Simulation summary

When a freestanding sheet of ScSiSe₃ is calculated with r2SCAN, the E_vac − E_CBM is 4.87 eV. When the (100) surface plane of orthorhombic CaAg₂SiSe₄ [I222] (14.1 Å slab) is calculated with r2SCAN+D3(BJ), the E_vac − E_CBM is 4.29 eV. We ran PBEsol on the (11-20) surface of Zn2In2O5 [R3m] (5.2 Å film) and found that its E_vac − E_CBM is 4.69 eV. When the (100) surface of theta-Al2O3 [C2/m] (11.5 Å film) is calculated with PBEsol, the E_vac − E_CBM is 2.58 eV. When Al2O3 (phase not stated) is measured, the electron affinity is 1.35 eV. We ran LDA on a sheet of alpha-SnSe [Pnma] (2 layers) and found that its E_vac − E_CBM is 3.90 eV. In the lab, SnSe (orthorhombic (GeS-type, Pnma)) shows an electron affinity of 4.03 eV ((100) face, photoemission plus optical absorption). When a freestanding sheet of monoclinic Sb₂SeTe₂ [C2/m] (layer count 1) is calculated with HSE06+D3, the E_vac − E_CBM is 4.31 eV. When the (001) surface plane of orthorhombic Y₂GeAs [Cmcm] (4.0 Å slab) is calculated with r2SCAN, the E_vac − E_CBM is 2.89 eV. When the (101̄0) surface plane of rhombohedral MgPb₃S₄ [R3̄m] (3.5 Å slab) is calculated with LDA, the E_vac − E_CBM is 4.18 eV. We ran vdW-DF-cx on a freestanding sheet of diindium pentatelluride(II) (3-layer) and found that its E_vac − E_CBM is 4.35 eV. We ran r2SCAN+D3(BJ) on a sheet of 4H-PbI2 [P63mc] (2 layers) and found that its E_vac − E_CBM is 3.72 eV. We ran PBEsol on the (110) surface plane of cubic Ra₂PbTeO₆ [Fm3̄m] (12.3 Å slab) (remark: doubtful: the cell isn't fully relaxed) and found that its E_vac − E_CBM is 3.42 eV. We ran HSEsol on a (010) thin film of ordered Hg₀.₇₅Zn₀.₂₅S (~8 Å thick, indexed on the ordered crystal's axes, outermost S replaced by Se) and found that its E_vac − E_CBM is 4.28 eV. We ran HSE06@PBE on the (010) surface plane of monoclinic Na₃BiO₄ [P2/c] (13.4 Å slab) and found that its E_vac − E_CBM is 3.55 eV. When a chlorine-for-fluorine substitution (site 1 of 3) in a sheet of In₃SeF₇ (1-in-21 replacement) is calculated with HISS (remark: doubtful), the E_vac − E_CBM is 3.62 eV. When the (110) surface plane of orthorhombic Ca₂ZnO₃ [Cmc2₁] (11.2 Å slab) is calculated with PBEsol (remark: doubtful: the cells may differ in a second way, such as a distortion that only some of them made, so their differences needn't come from the stated change), the E_vac − E_CBM is 1.57 eV. We ran HISS+SOC on a freestanding sheet of monoclinic BiSb₃S₃Te₃ [Pm] (2-layer) (remark: doubtful) and found that its E_vac − E_CBM is 4.56 eV.